Task: estimate the HSE06 hybrid DFT result for tetragonal LiBe3O2F3 (space group I-4m2).
Answer: calculated band gap 8.41 eV

Task: estimate the HSE06 hybrid DFT result for rhombohedral CsCrS2 (space group R-3m).
Answer: calculated band gap 2.42 eV

Task: estimate the PBE0 result for rhombohedral KSnF3 (potassium trifluorostannate(II)) (space group R3c).
Answer: calculated band gap 5.85 eV

Q: What does r²SCAN0 give for tetragonal SiS2 (silicon disulfide) (space group I4/mcm)?
A: The calculated band gap is 5.11 eV.

Q: What does r²SCAN0 give for orthorhombic MgBe2O3 (space group Cmc21)?
A: The calculated band gap is 8.59 eV.

Task: estimate the r2SCAN meta-GGA result for cubic Cs3RhF6 (space group Fm-3m).
Answer: calculated band gap 2.83 eV

Task: estimate the r²SCAN+rVV10 result for orthorhombic Ba4NI4F (space group Pban).
Answer: calculated band gap 1.76 eV

Q: What does HSE06 hybrid DFT give for monoclinic Cu2SnBr6 (space group C2/m)?
A: The calculated band gap is 1.21 eV.

Q: What does HSE06 hybrid DFT give for Rh2TaSbO8 (space group Cmm2)?
A: The calculated band gap is 2.44 eV.

Q: What does HSE06 hybrid DFT give for rhombohedral Ca3YSb3 (space group R3c)?
A: The calculated band gap is 0.68 eV.

Task: estimate the r2SCAN meta-GGA result for VMn2Sb3 (space group R-3c).
Answer: calculated band gap 0.00 eV

Q: What does GGA-PBE give for monoclinic Ta4W4Os (space group C2/m)?
A: The calculated band gap is 0.00 eV.

When MnTe (P63/mmc) is measured, the band gap is 1.3 eV (NiAs type).
Q: What does HSE06 hybrid DFT give for α-manganese telluride?
A: The calculated band gap is 1.35 eV.

Task: estimate the HSE06 hybrid DFT result for cubic Hf3Ni3Bi4 (space group I-43d).
Answer: calculated band gap 0.81 eV

As measured, SnO (P4/nmm) has a band gap of 0.7 eV.
Q: What does optB86b-vdW give for SnO (space group R3c)?
A: The calculated band gap is 1.47 eV.

When MgCl2 (R-3m) is measured, the band gap is 9.2 eV.
Task: estimate the HSE06 hybrid DFT result for β-magnesium chloride (space group P-3m1).
Answer: calculated band gap 6.92 eV

Task: estimate the HSE06 hybrid DFT result for trigonal Cs2Au2Bi (space group P-3m1).
Answer: calculated band gap 1.79 eV

Task: estimate the HSE06+D3 result for orthorhombic Mn2FeCl6 (space group Pnnm).
Answer: calculated band gap 3.82 eV

Task: estimate the HSE06 hybrid DFT result for tetragonal NaAuTe2 (space group P4/mbm).
Answer: calculated band gap 0.77 eV

Experiment gives ZnIn2Te4 (I-4) a band gap of 1.4 eV (indirect, photoconductivity).
Task: estimate the DD-RSH-CAM with spin-orbit coupling result for defect chalcopyrite zinc indium telluride.
Answer: calculated band gap 1.67 eV

Task: estimate the r2SCAN meta-GGA result for triclinic Cr2O5·H2O (space group P1).
Answer: calculated band gap 0.50 eV

Task: estimate the HSE06 hybrid DFT result for rhombohedral Li11Bi2I5 (space group R3m).
Answer: calculated band gap 1.85 eV

Q: What does r2SCAN meta-GGA give for orthorhombic LaRhAl2 (space group Cmcm)?
A: The calculated band gap is 0.00 eV.

Q: What does GGA-PBE give for C11b Zr2Pd?
A: The calculated band gap is 0.00 eV.

Task: estimate the r2SCAN meta-GGA result for tetragonal Os4Pd2P3 (space group I4/mmm).
Answer: calculated band gap 0.00 eV

In the lab, Tb2O3 (Ia-3) shows a band gap of 3.8 eV.
Task: estimate the HSE06 hybrid DFT result for Tb2O3 (space group R-3c) (remark: 4f levels left out).
Answer: calculated band gap 5.77 eV

Task: estimate the r²SCANh result for Lu2Hf5O13 (space group P-1).
Answer: calculated band gap 5.64 eV

Task: estimate the HSE06 hybrid DFT result for trigonal GeAs4Te7 (space group P-3m1).
Answer: calculated band gap 0.42 eV

Task: estimate the HSE06 hybrid DFT result for monoclinic Mn2Sb3O10 (space group C2/m).
Answer: calculated band gap 0.75 eV

Q: What does HSE06 hybrid DFT give for orthorhombic Zr5Ir5Bi3Sb2 (space group Imm2)?
A: The calculated band gap is 1.55 eV.

Task: estimate the HSE06 hybrid DFT result for orthorhombic RhO(OH) (rhodium oxyhydroxide) (space group Pmn21).
Answer: calculated band gap 2.80 eV

Task: estimate the r2SCAN meta-GGA result for monoclinic CsNi(CN)2 (space group C2/m).
Answer: calculated band gap 0.85 eV